DFT results

Task: estimate the r2SCAN+rVV10 result for DyCrO3 in Pnma (remark: 4f moments left out).
Answer: largest atomic magnetic moment 2.32 μB, saturation magnetisation μ_0M_s 0.00 T and min(E_non-FM) − EFM -37 meV per magnetic atom
Experiment gives it an ordered moment of 9.6 μB (orthorhombic perovskite, for Dy, neutron diffraction).

Q: What does DFT (r2SCAN) give for CePt2Au3 in Imm2 (remark: the magnetic order is undecided)?
A: The largest atomic magnetic moment is 0.91 μB, the saturation magnetisation μ_0M_s is 0.00 T and the spin polarization ratio at the Fermi energy (absolute value) is 0.00 %.

Task: estimate the DFT (r2SCAN) result for ZrMn4Al8 in I4/mmm.
Answer: largest atomic magnetic moment 2.66 μB, saturation magnetisation μ_0M_s 0.58 T, spin polarization ratio at the Fermi energy (absolute value) 42 % and min(E_non-FM) − EFM 10 meV per magnetic atom

Q: What does r2SCAN+U give for Cu16Cd7CoO32 in C2 (remark: the magnetic order is undecided)?
A: The largest atomic magnetic moment is 2.70 μB, the saturation magnetisation μ_0M_s is 0.06 T and the min(E_non-FM) − EFM is 0.0 meV per magnetic atom.

Task: estimate the DFT (r2SCAN) result for L21 Co2FeAl.
Answer: largest atomic magnetic moment 2.93 μB, saturation magnetisation μ_0M_s 1.29 T, spin polarization ratio at the Fermi energy (absolute value) 66 % and min(E_non-FM) − EFM 176 meV per magnetic atom
Experiment gives Co2FeAl (Fm-3m) a saturation magnetisation of 1.23 T (bulk). Experiment gives CoFe0.5Al0.5 (Pm-3m) an ordered moment of 2.68 μB (film, 10 nm, for Fe, 300 K, XMCD sum rules).

Task: estimate the r2SCAN+rVV10 result for LuCoSn in Pnma.
Answer: largest atomic magnetic moment 1.46 μB, saturation magnetisation μ_0M_s 0.00 T, spin polarization ratio at the Fermi energy (absolute value) 0.00 % and min(E_non-FM) − EFM -64 meV per magnetic atom

Q: What does r2SCAN+U+rVV10 give for MnCrTeO6 in P2_12_12?
A: The largest atomic magnetic moment is 4.12 μB, the saturation magnetisation μ_0M_s is 0.00 T and the min(E_non-FM) − EFM is -11 meV per magnetic atom.

Task: estimate the DFT (r2SCAN) result for TaZn7Ge8As12P4 in P1 (remark: the magnetic order is undecided).
Answer: largest atomic magnetic moment 0.45 μB, saturation magnetisation μ_0M_s 0.02 T, spin polarization ratio at the Fermi energy (absolute value) 42 % and min(E_non-FM) − EFM 1 meV per magnetic atom

Task: estimate the DFT (r2SCAN) result for Gd3In5O12 in Ia-3d (remark: the magnetic order is undecided).
Answer: largest atomic magnetic moment 6.91 μB, saturation magnetisation μ_0M_s 0.87 T and min(E_non-FM) − EFM 0.0 meV per magnetic atom

Task: estimate the DFT (r2SCAN) result for LaNi3 in R-3m (remark: the magnetic order is undecided).
Answer: largest atomic magnetic moment 0.19 μB, saturation magnetisation μ_0M_s 0.06 T, spin polarization ratio at the Fermi energy (absolute value) 53 % and min(E_non-FM) − EFM 0.0 meV per magnetic atom

Q: What does DFT (r2SCAN) give for LaEu4O5 in I4/mmm (remark: the magnetic order is undecided)?
A: The largest atomic magnetic moment is 6.65 μB, the saturation magnetisation μ_0M_s is 0.00 T, the spin polarization ratio at the Fermi energy (absolute value) is 0.00 % and the min(E_non-FM) − EFM is -1 meV per magnetic atom.

Q: What does DFT (r2SCAN) give for Yb4Ni2C5 in Pmm2 (remark: the magnetic order is undecided)?
A: The largest atomic magnetic moment is 0.57 μB, the saturation magnetisation μ_0M_s is 0.09 T, the spin polarization ratio at the Fermi energy (absolute value) is 45 % and the min(E_non-FM) − EFM is -14 meV per magnetic atom.

Q: What does DFT (r2SCAN) give for Cs4RuO4 in C2/m (remark: the magnetic order is undecided)?
A: The largest atomic magnetic moment is 1.00 μB, the saturation magnetisation μ_0M_s is 0.00 T and the min(E_non-FM) − EFM is 0.0 meV per magnetic atom.

Q: What does DFT (r2SCAN) give for FeCo2Al8 in Immm?
A: The largest atomic magnetic moment is 1.73 μB, the saturation magnetisation μ_0M_s is 0.00 T, the spin polarization ratio at the Fermi energy (absolute value) is 0.00 % and the min(E_non-FM) − EFM is -69 meV per magnetic atom.

Task: estimate the DFT (r2SCAN) result for Y3Pd(PO4)4 in P1 (remark: the magnetic order is undecided).
Answer: largest atomic magnetic moment 0.59 μB, saturation magnetisation μ_0M_s 0.04 T and min(E_non-FM) − EFM 0.0 meV per magnetic atom

Q: What does DFT (r2SCAN) give for Sr8Mn4SnGe7O4S24 in Cm?
A: The largest atomic magnetic moment is 4.18 μB, the saturation magnetisation μ_0M_s is 0.00 T and the min(E_non-FM) − EFM is -12 meV per magnetic atom.

Q: What does r2SCAN+D4 give for Y3C in C2/m?
A: The largest atomic magnetic moment is 0.11 μB, the saturation magnetisation μ_0M_s is 0.12 T and the spin polarization ratio at the Fermi energy (absolute value) is 56 %.

Task: estimate the DFT (r2SCAN) result for CaV3O8 in C2/m (remark: the magnetic order is undecided).
Answer: largest atomic magnetic moment 0.76 μB, saturation magnetisation μ_0M_s 0.07 T and min(E_non-FM) − EFM 0.0 meV per magnetic atom

Q: What does DFT (r2SCAN) give for Bi3WO7 in C2?
A: The largest atomic magnetic moment is 0.35 μB, the saturation magnetisation μ_0M_s is 0.00 T and the min(E_non-FM) − EFM is -11 meV per magnetic atom.

Q: What does r2SCAN+rVV10 give for CsEuAsS3 in P2_1/c (remark: the magnetic order is undecided)?
A: The largest atomic magnetic moment is 6.80 μB, the saturation magnetisation μ_0M_s is 0.49 T and the min(E_non-FM) − EFM is 0.0 meV per magnetic atom.

Q: What does r2SCAN+rVV10 give for KOs2O6 in I4_122?
A: The largest atomic magnetic moment is 0.65 μB, the saturation magnetisation μ_0M_s is 0.00 T, the spin polarization ratio at the Fermi energy (absolute value) is 0.00 % and the min(E_non-FM) − EFM is -55 meV per magnetic atom.

Task: estimate the DFT (r2SCAN) result for Gd3AuO6 in P-1 (remark: the magnetic order is undecided).
Answer: largest atomic magnetic moment 6.86 μB, saturation magnetisation μ_0M_s 0.58 T and min(E_non-FM) − EFM -3 meV per magnetic atom

Task: estimate the DFT (r2SCAN) result for Gd8BiAl7O24 in P-1 (remark: the magnetic order is undecided).
Answer: largest atomic magnetic moment 6.86 μB, saturation magnetisation μ_0M_s 0.00 T and min(E_non-FM) − EFM -2 meV per magnetic atom

Q: What does DFT (r2SCAN) give for Zn7Be8ReS16 in P1 (remark: the magnetic order is undecided)?
A: The largest atomic magnetic moment is 0.41 μB, the saturation magnetisation μ_0M_s is 0.02 T and the min(E_non-FM) − EFM is -1 meV per magnetic atom.

Task: estimate the r2SCAN+U result for Ca2V3O8 in C2/m (remark: the magnetic order is undecided).
Answer: largest atomic magnetic moment 0.81 μB, saturation magnetisation μ_0M_s 0.22 T and min(E_non-FM) − EFM 0.0 meV per magnetic atom

Q: What does DFT (r2SCAN) give for Mn4RuGe3 in P-31m?
A: The largest atomic magnetic moment is 3.57 μB, the saturation magnetisation μ_0M_s is 1.43 T, the spin polarization ratio at the Fermi energy (absolute value) is 13 % and the min(E_non-FM) − EFM is 17 meV per magnetic atom.

Q: What does DFT (r2SCAN) give for Ca47CrSn16O16 in I4/mmm (remark: the magnetic order is undecided)?
A: The largest atomic magnetic moment is 3.28 μB, the saturation magnetisation μ_0M_s is 0.03 T, the spin polarization ratio at the Fermi energy (absolute value) is 83 % and the min(E_non-FM) − EFM is 0.0 meV per magnetic atom.

Q: What does r2SCANh give for pyrochlore Lu2V2O7 in Fd-3m?
A: The largest atomic magnetic moment is 0.83 μB, the saturation magnetisation μ_0M_s is 0.19 T and the min(E_non-FM) − EFM is 7 meV per magnetic atom.
In the lab, it shows an ordered moment of 0.97 μB (powder, for V, 5 K, SQUID saturation moment per V) and a net moment of 0.176 μB/atom (at 5 K, by magnetisation measurements, on a polycrystal).

Q: What does DFT (r2SCAN) give for LiSr2Fe2N3 in C2/c?
A: The largest atomic magnetic moment is 2.44 μB, the saturation magnetisation μ_0M_s is 0.00 T and the min(E_non-FM) − EFM is -423 meV per magnetic atom.

Task: estimate the DFT (r2SCAN) result for BaFe3As3 in P21/m (remark: the magnetic order is undecided).
Answer: largest atomic magnetic moment 2.83 μB, saturation magnetisation μ_0M_s 0.62 T and spin polarization ratio at the Fermi energy (absolute value) 4 %

Task: estimate the r2SCAN+rVV10 result for Hg2NpO4 in C2/c.
Answer: largest atomic magnetic moment 0.98 μB, saturation magnetisation μ_0M_s 0.00 T and min(E_non-FM) − EFM -7 meV per magnetic atom

Q: What does DFT (r2SCAN) give for Gd3YTa12O36 in Cm (remark: the magnetic order is undecided)?
A: The largest atomic magnetic moment is 6.89 μB, the saturation magnetisation μ_0M_s is 0.13 T and the min(E_non-FM) − EFM is 0.0 meV per magnetic atom.